Calculated properties

trigonal GaInCu$_{2}$O$_{4}$ [P$\bar{3}$m1] by r2SCANh → volume 12 Å³ per atom
tetragonal CuPt$_{2}$MgBa$_{2}$ [P$\bar{4}$m2] by DFT-PBEsol → volume 24 Å³ per atom
orthorhombic PbGaTlHf$_{4}$N$_{2}$ [Pmn2$_{1}$] by DFT-r2SCAN → volume 18 Å³ per atom
tetragonal Al$_{8}$Sb$_{3}$As$_{5}$ [P$\bar{4}$2m] by r2SCAN+rVV10 → volume 25 Å³ per atom
triclinic zinc hexathiohypodiphosphate [P$\bar{1}$] by r2SCAN+rVV10 → volume 21 Å³ per atom
tetragonal Re$_{10}$Ca$_{9}$O$_{40}$ [I$\bar{4}$] by DFT-r2SCAN → volume 13 Å³ per atom
monoclinic Al$_{7}$Zn$_{16}$Ag$_{7}$Tl$_{2}$Te$_{32}$ [Cm] by HSEsol → volume 29 Å³ per atom
AgBe2InTe4 [I-4] by r2SCAN+rVV10 → volume 27 Å³ per atom
tetragonal Sn$_{16}$MoGe$_{8}$Si$_{7}$ [P$\bar{4}$] by DFT-r2SCAN → volume 28 Å³ per atom
monoclinic CaNa$_{3}$Cs$_{4}$SbTe$_{3}$ [C2/m] by HSE06+D3 → volume 38 Å³ per atom
cubic CdAuMg [F$\bar{4}$3m] by DFT-PBEsol → volume 22 Å³ per atom
orthorhombic Sn$_{5}$MgBiLi$_{5}$O$_{16}$ [C222$_{1}$] by DFT-r2SCAN → volume 12 Å³ per atom
β1-Mg$_{3}$Nd by DFT-r2SCAN → volume 25 Å³ per atom [expt.: volume = 25.23 Å³/atom (diffraction)]
cubic promethium hexaboride [Pm$\bar{3}$m] by DFT-r2SCAN → volume 10 Å³ per atom
tetragonal Hg$_{3}$Ra$_{5}$Sb [I4/mmm] by r2SCAN+D4 → volume 42 Å³ per atom
tetragonal VCd$_{28}$Li$_{3}$Se$_{32}$ [P$\bar{4}$2m] by r2SCAN+rVV10 → volume 28 Å³ per atom
triclinic Cd$_{7}$Mg$_{16}$Bi$_{2}$Te$_{23}$ [P1] by HSEsol → volume 34 Å³ per atom
orthorhombic CoGeTeO$_{6}$ [Cmm2] by r2SCAN+U → volume 10 Å³ per atom
monoclinic V$_{2}$MgF$_{12}$ [P2$_{1}$] by r2SCAN+U+rVV10 → volume 12 Å³ per atom
tetragonal Nd$_{4}$PbTe$_{3}$ [I4/mmm] by r2SCAN+rVV10 → volume 32 Å³ per atom
tetragonal AlAuCu [I4mm] by DFT (LDA) → volume 14 Å³ per atom
Ba2RhH6 [I4/mmm] by DFT-r2SCAN → volume 14 Å³ per atom
GdHf7O15F [P1] by DFT-r2SCAN → volume 12 Å³ per atom
monoclinic In$_{4}$SbAsP$_{2}$ [Pc] by r2SCAN+rVV10 → volume 28 Å³ per atom